First-principles data

GGA-PBEsol predicts that SnS2 (Fd-3m) (biaxially strained by +0.5% in the (001) plane) has a cell volume per atom of 24.1 Å³/atom.

PBE+U gives Mg2NiGaO5 (Ima2) a cell volume per atom of 10.4 Å³/atom.

r2SCAN meta-GGA gives Ga3Al2N5 (R3m) (biaxially strained by +1.5% in the (0001) plane) an out-of-plane strain normal to (0001) of -0.591 %.

DFT-LDA gives MgS (P6_3mc) an effective mass of electrons of 0.25 mₑ.

GGA-PBEsol gives Zr2HfGeSi2N8 (Cm) a ρ of 6.088 g/cm3, an average nearest-neighbour interatomic distance of 1.843 Å, a cell parameter a of 10.08 Å, a lattice parameter b of 6.227 Å, a cell parameter along the c axis of 6.252 Å and an angle between the a and c axes of the conventional cell of 123.2 degrees.

PET-OMat-S (machine-learned potential) gives a freestanding sheet of VSe2 (uniaxial Δa/a0 = +1% at fixed transverse dimensions, with a the shortest lattice vector) (remark: not the ground state) an E_strained − E_unstrained of 0.568 meV per atom and a uniaxial stress (tension positive) of 0.565 N/m.

PBE+U predicts that NaMn2O3 (R-3m) has a cell parameter a of 6.157 Å and a cell parameter along the c axis of 16.66 Å.

PBE+U predicts that Y2NiBiO7 (Imma) has a cell volume per atom of 12.9 Å³/atom.

DFT-LDA gives Sc2AlN3 (Immm) a frequency of the lowest Γ-point optical mode (negative values denote imaginary frequencies) of 145.2 cm⁻¹.

Measurements on unstrained Li2La2Ti3O10 (I4/mmm) find a = 3.83, c = 26.56 Å (powder X-ray diffraction). GGA-PBEsol predicts that Li2La2Ti3O10 (I4/mmm) (biaxially strained by -2% in the (110) plane) has a cell parameter a of 3.824 Å, a cell parameter along the c axis of 25.72 Å, a ρ of 5.260 g/cm3, an average nearest-neighbour interatomic distance of 1.964 Å, a smallest first-neighbour distance of titanium of 1.762 Å and a longest Ti bond length in the first coordination shell of 1.951 Å.

r2SCAN meta-GGA predicts that CdZn5S6 (P3m1) (pressure: 1.5 GPa) has a volume strain εV of -1.898 %.

PET-MAD-S 1.6+D3(BJ) (machine-learned potential) gives Cd4HgS5 (Imm2) (+1% biaxial strain in the (001) plane) an E_strained − E_unstrained of 0.519 meV per atom and a direction-averaged in-plane stress σip (positive for tension) of 0.324 GPa.

MACE-MPA-0 (machine-learned potential) predicts that Zr4C3N (R-3m) has a formation enthalpy of -1.13 eV per atom.

GGA-PBEsol predicts that Cs2AgTlCl6 (P4/mmm) has a formation enthalpy of -1.26 eV per atom.

GGA-PBEsol gives Sn2CGe (P-4m2) a formation enthalpy of 0.63 eV per atom.

GFN1-xTB (tight binding) predicts that Al4SbP3 (P-43m) (+2% uniaxial deformation along [001], cell otherwise fixed) (remark: without LO-TO splitting) has a highest phonon wavenumber at q = 0 (without LO–TO splitting) of 368 cm⁻¹.